Computed values

Experiment gives Sn (Fd-3m) a volume of 34.19 Å³/atom (diffraction).
Q: What does DFT-LDA give for alpha-elemental tin (space group Fd-3m)?
A: The cell volume per atom is 33.6 A^3/atom.

Measurements on LiCa4B3N6 (Im-3m) find a volume of 12.86 Å³/atom (diffraction).
Q: What does r²SCAN give for LiCa4B3N6 (space group Im-3m)?
A: The cell volume per atom is 12.8 A^3/atom.

When unstrained NbSiAs (P4/nmm) is measured, the volume is 16.04 Å³/atom (diffraction).
Q: What does r2SCAN+rVV10 give for NbSiAs (space group P4/nmm) (-3% (110) biaxial strain)?
A: The cell volume per atom is 15.3 A^3/atom.

Q: What does r²SCAN give for HgSb2Se2Cl2 (space group C2/m) (+0.8% (001) biaxial strain)?
A: The cell volume per atom is 29.8 A^3/atom.